crystal	symmetry	system	theory	remark	result	experimental value
ZrSe2I2	C2/m	-	MACE-MPA-0+D3(BJ) (machine-learned potential)	-	frequency of the lowest Γ-point optical mode (negative values denote imaginary frequencies) 45.87 cm⁻¹	-
cubic iron germanide (FeGe)	Pm-3m	-	r2SCAN	-	atomic volume 12 Å^3/atom	FeGe (P213): volume = 12.89 Å³/atom (diffraction)
monoclinic Rb2PdAsP	P2_1/m	-	PBEsol	doubtful	directionally averaged hole effective mass (harmonic mean) 0.601 m0	-
rhombohedral ScZn3GaSe6	R3m	-	rVV10	without LO-TO splitting	highest phonon wavenumber at q = 0 (without LO–TO splitting) 276 cm⁻¹	-
trigonal Mg2Pd3Sb	P-3m1	ε_biax = -2.4% in the (0001) plane	PBEsol	-	average DOS within approximately ±0.2 eV of the Fermi level 0.346 states/eV per atom; total energy per atom referenced to zero strain 13.71 meV/atom; ⟨σ_∥⟩ (tension positive) -5.666 GPa	-
Ga4C2SSe	I-4	-	HSE06	-	calculated direct gap E_g,dir 2.247 eV; directionally averaged hole effective mass (harmonic mean) 0.315 m0	-
trigonal ScGe2SbSe5	P3m1	-	r2SCAN+rVV10	-	formation enthalpy -0.7 eV atom⁻¹	-
orthorhombic MgZn2Se2Te	Imm2	-	r2SCAN	-	atomic volume 26 Å^3/atom	-
Cs2AuI	P4/mmm	-	BEEF-vdW	-	atomic volume 49 Å^3/atom	-
hexagonal MgCo5	P-62m	-	HSE06	doubtful: the run may have ended in a false, metastable or unconverged electronic or spin state	frequency of the lowest Γ-point optical mode (negative values denote imaginary frequencies) -667.7 cm⁻¹	-
tetragonal Ti5S4	I4/m	-	PET-OMat-S (machine-learned potential)	-	frequency of the lowest Γ-point optical mode (negative values denote imaginary frequencies) 130.6 cm⁻¹	-
hexagonal NbPdSi	P-62m	-	r2SCAN	-	atomic volume 15 Å^3/atom	-
orthorhombic Hf3CO2	Immm	ε_biax = -1% in the (001) plane	r2SCAN	-	atomic volume 12 Å^3/atom	-
tetragonal Ca2SeH2	I4/mmm	lattice fixed to that of Sr2SeH2	PET-OMAD-S (machine-learned potential)	-	frequency of the lowest Γ-point optical mode (negative values denote imaginary frequencies) -68.08 cm⁻¹	-
MgScAu2	Fm-3m	-	rSCAN	-	formation enthalpy -0.8 eV atom⁻¹	-
Ag2Zn3	R-3m	-	r2SCAN	-	density 8.974 g/cm^3; average nearest-neighbor distance 2.658 angstrom; lattice parameter a 4.421 angstrom; unit-cell parameter c 13.51 angstrom; ⟨d⟩ from the Ag site to its 14 NNs 2.884 angstrom	-